Computed values

r2SCAN+rVV10 gives HfNbMoS6 (R3) (remark: not the ground state) a ΔHf of -1.27 eV/atom.

rev-vdW-DF2 predicts that tetragonal CrAg2 (I4/mmm, tetragonal) (remark: doubtful: it includes the strain energy of another functional's geometry) has a ΔHf of 0.44 eV/atom.

PBEsol predicts that ilmenite-type ZnSnO3 (R-3) (-1% uniaxial strain along [0001]) has a computed band gap Eg of 1.44 eV. In the lab, unstrained ZnSnO3 (R-3) shows a band gap of 3.7 eV (powder, optical absorption).

PBEsol+SOC gives Ta3Co7RuAl (P3m1) a net spin moment of 0.21 μB per atom.

rev-vdW-DF2 predicts that In2Ga4Te5Se (Cm) (-3% biaxial strain in the (010) plane) has an elastic strain energy of 9.395 meV atom⁻¹ and a mean in-plane normal stress in the tension-positive convention of -1.632 GPa.

r2SCAN predicts that orthorhombic V5AuC2 (Immm, orthorhombic) has a unit cell dimension a of 3.124 Å, a unit cell dimension b of 5.438 Å, a lattice parameter c of 11.01 Å, a mass density of 8.450 g/cc and a mean nearest-neighbour distance of 2.166 Å.

r2SCAN predicts that LaMnSiN (P4/nmm) (spins ferromagnetic) (remark: doubtful) has a volume per atom of 15.9 A^3/atom.

r2SCAN predicts that Rh3In4 (R-3m) has a volume per atom of 18.4 A^3/atom.

HSE06 predicts that orthorhombic TaPt3 (Pmmn, orthorhombic) has a volume per atom of 15.5 A^3/atom. As measured, it has a volume of 15.39 Å³/atom (diffraction).

PBEsol+DMFT gives orthorhombic KCaNb2O6 (Cmmm, orthorhombic) a largest lasting magnetic moment of any d shell in the paramagnetic regime of 0.105 Bohr magnetons, a largest instantaneous d-shell moment m_inst of 1.420 Bohr magnetons and a QP mass enhancement of 1.143.

r2SCAN-L gives tetragonal CsK2InBr4 (I4/mmm, tetragonal) (under an applied pressure of 1 GPa) a CBM effective mass of 0.50 m0.

PBEsol gives triclinic HfSiGe2O8 (P-1, triclinic) (P-1 chemical order, 50% hetero-pairs) a CBM effective mass of 0.33 m0.

PBEsol predicts that NaSnF2I (P21/m) has a hole effective mass (harmonic mean over directions) of 1.117 m0.

r2SCAN gives MoCr2InB4 (Pmmm) a ΔHf of -0.20 eV/atom.

HSE06 gives triclinic C7H10O5 (P1, triclinic) (remark: doubtful) a CBM effective mass of 4.43 m0.

HSE06 predicts that Cu3VSe4 (Pmn21) has a computed direct band gap of 0.993 eV.

PET-OMat-S (machine-learned potential) predicts that CuAl2O4 (Fd-3m) (at 6 GPa) has a volume per atom of 9.4 A^3/atom. In the lab, CuAl2O4 (Fd-3m) at ambient pressure shows a volume of 9.33 Å³/atom (diffraction).

SevenNet-l3i5 (machine-learned potential) gives cubic Laves phase YNi2 a ΔHf of -0.44 eV/atom.

HSE06 predicts that monoclinic Y2WMoSi2C (Cm, monoclinic) (remark: doubtful: it includes the strain energy of another functional's geometry) has a ΔHf of -0.65 eV/atom.

r2SCAN predicts that In2GaAlN4 (Imm2) has a volume per atom of 13.4 A^3/atom.

SevenNet-0 (machine-learned potential) predicts that tetragonal CsKVF2Br4 (I-4m2, tetragonal) has a volume per atom of 32.0 A^3/atom.

r2SCAN gives tetragonal YbH4P2 (I41/amd, tetragonal) a CBM effective mass of 0.49 m0.

rMS-RPBEl predicts that In4N2PAs (Pmm2) (at 1.5 GPa) has a computed band gap Eg of 0.00 eV.

PBEsol+DMFT gives hexagonal VSn2 (P6222, hexagonal) a largest lasting magnetic moment of any d shell in the paramagnetic regime of 0.937 Bohr magnetons, a largest instantaneous d-shell moment m_inst of 2.256 Bohr magnetons and a QP mass enhancement of 1.890.